[PBEsol] AsGa₃InN₃ [R3m, no. 160]: volume per atom = 14.7 Å³ per atom
[PBEsol] Ti5Cd3 [Cmmm]: Debye temperature from elastic constants = 333.2 K
[PBEsol] Co₈Cr [I4/mmm, no. 139], +2.4% axial strain in the [100] direction (remark: doubtful): cell length c = 3.420 Å, density ρ = 9.143 g/cm^3, average nearest-neighbor distance = 2.451 Å, shortest center-to-vertex distance in the Co coordination polyhedron = 2.450 Å, d_max from Co to its first coordination shell = 2.514 Å, average lateral strain = -0.604 %
[r2SCAN] CoGe₃Ni₃Zr₂ [Amm2, no. 38], +2% biaxial (001) strain at constant perpendicular cell length: average nearest-neighbor distance = 2.502 Å, shortest center-to-vertex distance in the Ni coordination polyhedron = 2.405 Å, d_max from Ni to its first coordination shell = 2.949 Å
[HSE06] Ag₂Au₂BaSe₈Sn₂Sr [P2, no. 3], +1% isotropic strain within the (001) plane: calculated Eg (direct) = 1.142 eV, elastic strain energy = 1.012 meV atom⁻¹, half-trace of the in-plane stress tensor (compression negative) = 0.385 GPa
[LDA] Ge₃Ni₅Pt₃Si₅ [Cm, no. 8]: volume per atom = 13.3 Å³ per atom
[AM05] AsAu₂GaSe₄ [I-4, no. 82]: volume per atom = 25.7 Å³ per atom
[MACE-MPA-0 (machine-learned potential)] B₄Fe₂Mo [Immm, no. 71], -1% isotropic strain within the (001) plane: elastic strain energy = 3.106 meV atom⁻¹, half-trace of the in-plane stress tensor (compression negative) = -6.226 GPa
[HSE06] niobium diboride [R-3m, no. 166]: density of states N(E) averaged over approximately EF ± 0.2 eV = 0.101 states/eV per atom
[PBEsol] AlPt₃Rh₂ [Cmmm, no. 65], in the Pt₃Cu₂Al lattice: density of states N(E) averaged over approximately EF ± 0.4 eV = 1.143 states/eV per atom, VRH shear modulus G = 75.60 GPa, E_Hill = 210.4 GPa, Poisson's ratio νH in the Hill approximation = 0.392, speed of sound (longitudinal, polycrystalline) = 5.029 km/s, isotropic aggregate VS = 2.122 km/s
[r²SCAN+D3(BJ)] C₁₈H₁₈Cl₂N₂O₂ [P-1, no. 2], -3% isotropic strain within the (010) plane: calculated Eg (direct) = 3.099 eV
[HSE12s] silver thiophosphate [I-42m, no. 121], -3% isotropic strain within the (001) plane: calculated energy gap = 2.34 eV; vs experimental value: unstrained Ag3PS4 (Pmn21): band gap 2.43 eV (powder, diffuse reflectance)
[rigid-ion Morse (force field)] monoclinic ZrO2 [P21/c], -4.5% uniaxial strain along [001]: elastic strain energy = 16.58 meV atom⁻¹, uniaxial stress (+ tensile, − compressive) = -10.55 GPa
[OFR2] Al₈AsN₄P₃ [Cm, no. 8], +2.25% axial strain in the [010] direction: volume per atom = 15.0 Å³ per atom
[PBEsol] Fe₂O₉RuSr₃ [P4/mmm, no. 123] (remark: doubtful): E_form = -2.05 eV per atom
[PBEsol] Ni2MnSb [P42/mmc]: density of states N(E) averaged over approximately EF ± 0.4 eV = 0.612 states/eV per atom, spin polarization around the Fermi energy = -14.72 %, maximum site-projected spin moment = 3.563 Bohr magnetons, total-energy difference E − E(ordered Fm-3m) = 152.1 meV atom⁻¹